compound, space group, system, method, result, experiment
AlNbC, "P4/nmm, #129", "neutral Al vacancy defect (Vac_Al), 48-atom cell", vdW-DF3-opt2, density of states within about 0.4 eV of the Fermi level 0.449 states/eV per atom, -
orthorhombic CoMnGe, -, -, GAM, spin polarisation near the Fermi level -24.93 %; largest spin moment on one atom 3.454 μB, "ordered moment = 3.54 μB (for Mn, 1.2 K, neutron powder diffraction)"